monoclinic Ti₂Co₃IrPt₂ (C2/m, monoclinic); r²SCAN (remark: doubtful); density ρ 13.15 g cm⁻³; mean nearest-neighbour distance 2.659 Å; unit cell dimension a 9.186 Å; cell length b 5.360 Å; c lattice constant 5.330 Å; β angle of the conventional unit cell 124.6 degrees
anti-B-sesquioxide-type magnesium nitride (C2/m, monoclinic); RS-DDH; computed widest gap in the density of states around E_F 2.947 eV; computed HOMO-LUMO energy gap ΔE_HL 2.947 eV; vs experimental value: Mg3N2 (Ia-3): band gap = 2.8 eV